Relaxed structures from a DFT study of Pt on Ge's site in GeTe (R3m)

They can include metastable forms and reference structures, such as a clean host or a free molecule. Learned potentials proposed many of the starting structures, and made any amorphous part.

A periodic cell (Ge24PtTe25), relaxed in DD-RSH-CAM with forces of up to 0.13 eV/Å left:
50
Lattice="0 0 -10.8076 10.4285 6.0209 -3.6025 0 -12.0418 -3.6025" pbc="T T T"
Te 8.542 -7.095 -16.693
Ge 10.394 -1.294 -14.575
Ge 8.344 -4.859 -14.487
Te 2.106 -5.99 -12.952
Te 8.375 -2.429 -12.975
Te 6.336 1.246 -12.979
Te 0.011 -9.551 -12.907
Te 6.272 -6.031 -12.936
Te 4.26 -2.419 -12.909
Ge 2.073 -10.83 -10.861
Ge 4.114 -7.258 -10.876
Ge 2.045 -3.583 -10.859
Ge 4.144 -0.009 -10.893
Ge 8.351 -0.029 -10.91
Ge 10.408 3.549 -10.944
Ge 6.257 3.61 -10.856
Ge 6.234 -3.612 -10.84
Te 1.953 -1.047 -9.526
Te 6.255 -1.176 -9.372
Te 8.355 2.385 -9.368
Te 2.088 -8.431 -9.315
Te 6.245 -8.419 -9.314
Te 0.039 -4.797 -9.334
Te 4.188 -4.789 -9.347
Te 4.209 2.424 -9.332
Te 8.555 -4.941 -9.202
Pt 10.426 -5.959 -7.416
Ge 2.07 -6.043 -7.274
Ge 6.273 -5.989 -7.275
Ge 4.135 -2.445 -7.259
Ge 6.194 1.195 -7.264
Ge 10.426 1.214 -7.29
Ge 8.455 4.836 -7.337
Ge 0.003 -9.66 -7.248
Ge 8.35 -2.381 -7.226
Te 4.232 -7.211 -5.786
Te 6.252 -3.566 -5.75
Te 0.039 -7.241 -5.747
Te 2.083 -3.614 -5.735
Te 0.016 -0.027 -5.738
Te 4.166 0.009 -5.724
Te 8.367 0.028 -5.73
Ge 4.37 2.507 -3.836
Ge 4.177 -4.831 -3.678
Ge 6.294 -1.198 -3.67
Ge 8.404 2.425 -3.658
Ge 2.024 -8.4 -3.624
Ge 2.076 -1.237 -3.634
Te 0.02 -2.439 -2.177
Te 1.833 1.039 -1.923

A periodic cell (Ge24PtTe25, charge -1, net moment 1 μB), relaxed in DD-RSH-CAM:
50
Lattice="0 0 -10.8076 10.4285 6.0209 -3.6025 0 -12.0418 -3.6025" pbc="T T T"
Ge 10.391 -1.306 -14.584
Ge 8.306 -4.853 -14.522
Te 8.527 4.922 -13.081
Te 2.105 -5.994 -12.953
Te 8.36 -2.434 -12.98
Te 6.301 1.235 -12.976
Te 0.026 -9.608 -12.947
Te 6.257 -6.019 -12.945
Te 4.222 -2.408 -12.924
Ge 4.123 -7.266 -10.875
Ge 4.158 -0.046 -10.866
Ge 8.354 -0.025 -10.898
Ge 6.256 3.605 -10.867
Ge 10.383 3.559 -10.945
Ge 6.314 -3.674 -10.822
Ge 2.079 -3.596 -10.84
Te 6.289 -1.207 -9.357
Te 2.053 -1.137 -9.419
Te 8.352 2.388 -9.355
Te 10.418 5.999 -9.354
Te 2.076 -8.435 -9.335
Te 8.474 -4.885 -9.252
Te 0.035 -4.824 -9.348
Te 4.204 -4.824 -9.341
Te 4.196 2.419 -9.346
Ge 2.067 -6.026 -7.285
Ge 6.274 -6.004 -7.259
Ge 4.083 -2.411 -7.344
Ge 2.059 1.189 -7.269
Ge 6.195 1.182 -7.275
Ge 10.418 1.259 -7.254
Ge 8.428 4.848 -7.303
Ge 0.006 -9.66 -7.244
Ge 8.348 -2.405 -7.234
Te 4.219 -7.217 -5.776
Te 2.074 -3.599 -5.764
Te 6.248 -3.572 -5.758
Te 0.028 -7.22 -5.74
Te 4.159 -0.009 -5.739
Te 8.352 0.028 -5.738
Te 6.243 3.604 -5.707
Ge 4.326 2.491 -3.81
Pt 0.035 -11.992 -3.75
Ge 4.167 -4.811 -3.681
Ge 6.266 -1.221 -3.681
Ge 2.031 -8.412 -3.64
Ge 2.082 -1.219 -3.634
Ge 8.375 2.418 -3.65
Te 0.017 -2.368 -2.112
Te 1.848 1.05 -1.924

A periodic cell (Ge24PtTe25, charge -2), relaxed in DD-RSH-CAM with forces of up to 0.13 eV/Å left:
50
Lattice="0 0 -10.8076 10.4285 6.0209 -3.6025 0 -12.0418 -3.6025" pbc="T T T"
Te 8.268 -7.265 -16.489
Ge 8.399 -4.944 -14.541
Ge 10.362 -1.212 -14.512
Te 0.018 -9.374 -13.035
Te 2.141 -6.025 -12.987
Te 4.215 -2.406 -12.963
Te 6.289 1.239 -12.969
Te 4.159 -9.638 -12.92
Te 6.265 -6.032 -12.874
Te 8.373 -2.368 -12.926
Ge 2.024 -3.638 -10.999
Ge 4.196 0.007 -10.989
Ge 8.292 -0.045 -10.975
Ge 4.181 -7.273 -10.939
Ge 6.282 -3.687 -10.856
Ge 10.376 -3.588 -10.878
Ge 6.252 3.608 -10.867
Ge 10.348 3.729 -10.942
Te 2.324 -1.32 -9.438
Te 6.286 -1.155 -9.382
Te 2.082 -8.394 -9.296
Te 6.279 -8.413 -9.309
Te 4.214 -4.84 -9.333
Te 8.345 -4.777 -9.325
Te 0.062 -4.736 -9.337
Te 8.338 2.422 -9.268
Pt 0.157 0.082 -8.815
Ge 8.294 -2.453 -7.396
Ge 2.067 -6.07 -7.334
Ge 6.211 -5.995 -7.328
Ge 4.133 -2.466 -7.31
Ge 6.223 1.239 -7.336
Ge 10.379 1.263 -7.253
Ge 8.251 4.763 -7.346
Ge 1.956 1.13 -7.244
Te 0.022 -7.187 -5.76
Te 4.215 -7.216 -5.764
Te 2.133 -3.602 -5.722
Te 6.359 -3.597 -5.734
Te 4.198 -0.021 -5.698
Te 8.348 0.044 -5.73
Te 0.004 0.003 -5.544
Ge 2.1 -8.416 -3.782
Ge 4.105 -4.838 -3.772
Ge 4.064 2.344 -3.757
Ge 2.083 -1.262 -3.675
Ge 6.204 -1.195 -3.732
Ge 8.341 2.356 -3.728
Te 2.088 1.204 -2.154
Te 0.036 -2.423 -2.12

A periodic cell (Ge24PtTe25, charge -3, net moment 1 μB), relaxed in DD-RSH-CAM with forces of up to 0.11 eV/Å left:
50
Lattice="0 0 -10.8076 10.4285 6.0209 -3.6025 0 -12.0418 -3.6025" pbc="T T T"
Ge 8.554 -4.992 -14.578
Ge 10.357 -1.204 -14.487
Te 0.029 -9.341 -13.051
Te 2.143 -6.029 -12.992
Te 6.278 1.233 -12.951
Te 4.094 -9.674 -12.883
Te 4.21 -2.417 -12.948
Te 8.368 -2.379 -12.907
Te 8.255 4.766 -12.872
Te 6.252 -6.065 -12.828
Ge 4.261 -7.241 -11.007
Ge 1.996 -3.64 -11.011
Ge 4.215 -0.006 -11.049
Ge 8.281 -0.048 -11.006
Ge 10.383 3.884 -10.977
Ge 6.289 -3.712 -10.853
Ge 10.41 -3.575 -10.905
Ge 6.233 3.597 -10.899
Te 2.353 -1.324 -9.453
Te 6.283 -1.152 -9.39
Te 2.05 -8.427 -9.263
Te 4.202 -4.848 -9.318
Te 8.319 -4.791 -9.284
Te 0.049 -4.721 -9.319
Te 6.234 -8.44 -9.239
Te 8.303 2.426 -9.223
Te 10.339 5.968 -8.996
Pt 0.23 0.13 -8.75
Ge 2.044 -6.084 -7.359
Ge 6.197 -6.013 -7.385
Ge 8.276 -2.476 -7.411
Ge 6.291 1.292 -7.406
Ge 4.136 -2.474 -7.285
Ge 2.046 1.181 -7.349
Ge 8.29 4.786 -7.35
Ge 10.361 1.281 -7.25
Te 0.011 -7.186 -5.745
Te 4.206 -7.222 -5.745
Te 2.123 -3.602 -5.703
Te 6.364 -3.615 -5.716
Te 4.156 -0.032 -5.664
Te 8.334 0.038 -5.717
Ge 2.1 -8.39 -3.842
Ge 4.097 -4.846 -3.802
Ge 6.18 -1.208 -3.756
Ge 4.065 2.345 -3.772
Ge 8.318 2.351 -3.786
Ge 2.112 -1.24 -3.7
Te 0.01 -2.439 -2.077
Te 2.079 1.2 -2.117

A periodic cell (Ge24PtTe25, charge -4), relaxed in DD-RSH-CAM:
50
Lattice="0 0 -10.8076 10.4285 6.0209 -3.6025 0 -12.0418 -3.6025" pbc="T T T"
Ge 8.72 -5.054 -14.577
Ge 10.357 -1.192 -14.469
Te 0.057 -9.302 -13.072
Te 2.147 -6.027 -12.998
Te 4.112 -9.665 -12.94
Te 4.213 -2.43 -12.937
Te 8.365 -2.391 -12.897
Te 6.272 1.235 -12.942
Te 8.23 4.752 -12.909
Te 6.248 -6.086 -12.803
Ge 4.295 -7.203 -11.063
Ge 4.232 -0.011 -11.082
Ge 1.992 -3.654 -11.006
Ge 8.283 -0.053 -11.027
Ge 6.219 3.59 -10.999
Ge 10.409 4.058 -10.976
Ge 6.287 -3.744 -10.866
Ge 10.414 -3.566 -10.907
Te 2.4 -1.319 -9.473
Te 6.285 -1.15 -9.394
Te 4.18 -4.857 -9.324
Te 0.043 -4.714 -9.3
Te 2.018 -8.457 -9.231
Te 6.164 -8.481 -9.169
Te 8.28 -4.806 -9.249
Te 8.282 2.434 -9.197
Te 10.259 5.921 -8.852
Pt 0.338 0.194 -8.686
Ge 2.169 1.251 -7.457
Ge 6.339 1.3 -7.46
Ge 2.008 -6.088 -7.395
Ge 6.19 -6.057 -7.409
Ge 8.264 -2.471 -7.404
Ge 4.146 -2.479 -7.266
Ge 10.332 1.295 -7.263
Ge 8.273 4.777 -7.297
Te 0.003 -7.177 -5.734
Te 4.204 -7.228 -5.736
Te 2.111 -3.6 -5.693
Te 6.369 -3.623 -5.697
Te 8.314 0.024 -5.723
Te 4.115 -0.047 -5.631
Te 10.407 3.558 -5.647
Ge 2.107 -8.374 -3.876
Ge 4.094 -4.84 -3.825
Ge 6.159 -1.238 -3.791
Ge 4.042 2.332 -3.756
Ge 8.277 2.369 -3.809
Ge 2.124 -1.241 -3.703
Te 2.053 1.184 -2.067

A periodic cell (Ge24PtTe25, net moment 2 μB), relaxed in DD-RSH-CAM with forces of up to 0.12 eV/Å left:
50
Lattice="0 0 -10.8076 10.4285 6.0209 -3.6025 0 -12.0418 -3.6025" pbc="T T T"
Ge 8.313 -4.856 -14.487
Ge 10.385 -1.251 -14.505
Te 0.03 -9.718 -13.055
Te 8.489 4.896 -13.066
Te 2.1 -6.03 -12.955
Te 6.293 1.227 -12.967
Te 6.253 -6.026 -12.937
Te 4.212 -2.41 -12.917
Te 8.35 -2.427 -12.949
Ge 4.137 -7.271 -10.861
Ge 4.157 -0.028 -10.867
Ge 8.336 -0.01 -10.875
Ge 6.258 3.608 -10.851
Ge 10.381 3.599 -10.885
Ge 2.08 -3.616 -10.848
Ge 6.265 -3.634 -10.823
Ge 10.425 -3.61 -10.847
Te 2.027 -1.141 -9.454
Te 0.022 -4.852 -9.36
Te 2.08 -8.443 -9.325
Te 8.45 -4.863 -9.269
Te 4.196 -4.816 -9.33
Te 6.263 -1.192 -9.35
Te 4.193 2.42 -9.335
Te 8.34 2.402 -9.332
Te 10.42 6.01 -9.331
Ge 2.071 -6.011 -7.254
Ge 4.114 -2.432 -7.303
Ge 2.075 1.196 -7.251
Ge 6.205 1.194 -7.257
Ge 8.403 4.848 -7.293
Ge 6.26 -6.011 -7.25
Ge 8.343 -2.42 -7.247
Ge 10.42 1.22 -7.221
Te 4.212 -7.211 -5.762
Te 6.243 -3.58 -5.756
Te 0.02 -7.191 -5.714
Te 2.075 -3.599 -5.747
Te 4.158 -0.004 -5.726
Te 8.363 0.013 -5.728
Te 6.239 3.602 -5.702
Ge 4.293 2.473 -3.775
Ge 2.057 -8.435 -3.664
Ge 4.159 -4.822 -3.672
Ge 6.259 -1.226 -3.652
Ge 2.09 -1.215 -3.644
Ge 8.354 2.399 -3.649
Te 0.017 -2.294 -2.06
Te 1.895 1.087 -2.002
Pt 0.015 0.008 -0.2

A periodic cell (Ge24PtTe25), relaxed in DD-RSH-CAM:
50
Lattice="0 0 -10.8076 10.4285 6.0209 -3.6025 0 -12.0418 -3.6025" pbc="T T T"
Ge 8.31 -4.829 -14.512
Ge 10.377 -1.274 -14.516
Te 8.559 4.936 -13.085
Te 0.026 -9.658 -13.006
Te 2.096 -6.011 -12.962
Te 6.306 1.238 -12.975
Te 6.247 -6.015 -12.95
Te 4.206 -2.4 -12.924
Te 8.346 -2.43 -12.949
Ge 4.117 -7.279 -10.86
Ge 4.163 -0.055 -10.857
Ge 8.342 -0.015 -10.891
Ge 10.404 3.584 -10.91
Ge 2.084 -3.624 -10.838
Ge 6.282 -3.649 -10.836
Ge 10.399 -3.628 -10.828
Ge 6.253 3.605 -10.839
Te 2.077 -1.173 -9.408
Te 6.274 -1.206 -9.36
Te 2.08 -8.448 -9.311
Te 8.416 -4.87 -9.274
Te 0.031 -4.842 -9.349
Te 4.199 -4.811 -9.331
Te 4.198 2.421 -9.329
Te 8.347 2.391 -9.347
Te 10.415 6.009 -9.344
Ge 2.077 -6.032 -7.269
Ge 6.274 -5.99 -7.269
Ge 4.089 -2.424 -7.311
Ge 2.064 1.188 -7.256
Ge 6.188 1.179 -7.258
Ge 8.392 4.841 -7.313
Ge 8.336 -2.41 -7.236
Ge 10.413 1.239 -7.233
Te 4.229 -7.205 -5.77
Te 0.027 -7.204 -5.72
Te 2.071 -3.603 -5.744
Te 6.254 -3.577 -5.747
Te 4.155 -0.001 -5.709
Te 8.365 0.015 -5.729
Te 6.232 3.595 -5.704
Te 10.422 3.698 -5.672
Ge 4.31 2.483 -3.783
Ge 2.036 -8.416 -3.652
Ge 4.16 -4.815 -3.686
Ge 6.246 -1.211 -3.667
Ge 8.381 2.401 -3.668
Ge 2.061 -1.228 -3.624
Te 1.853 1.064 -1.917
Pt 0.043 0.024 -0.18
